Experiment gives VPrO3 (P21/c) an ordered moment of 1.62 μB (single crystal, for Pr, 10 K, single-crystal neutron diffraction). PBEsol+U+SOC gives VPrO<sub>3</sub> [Pm-3m, No. 221] a near-Fermi-level density of states (DOS, window half-width ≈ 0.4 eV) of 0.576 states/eV per atom, a maximum atom-resolved spin moment of 1.912 μ_B and a maximum on-site orbital magnetic moment (absolute value) of 0.601 μ_B.
HSE12s gives the (010) facet of Mg<sub>2</sub>BN<sub>2</sub>Br [C2/c, No. 15] (9.9 Å film) an ionization potential of 6.05 eV.